r2SCAN run on SiO2 (silica) (space group #4) finished: mean atomic volume = 14.9 Å3/atom; vs observed: SiO2 (P3121): volume = 12.56 Å³/atom (diffraction)
MACE-MPA-0 (machine-learned potential) run on AgSrSb (space group #187) finished: mean atomic volume = 29.7 Å3/atom; vs observed: AgSrSb (P63/mmc): volume = 27.93 Å³/atom (diffraction)
r2SCAN run on ordered Zn0.25Cd0.75Te (space group #156) finished: mean atomic volume = 33.6 Å3/atom
PBEsol run on Cu2AuSiS4 (space group #121) finished: mean atomic volume = 18.1 Å3/atom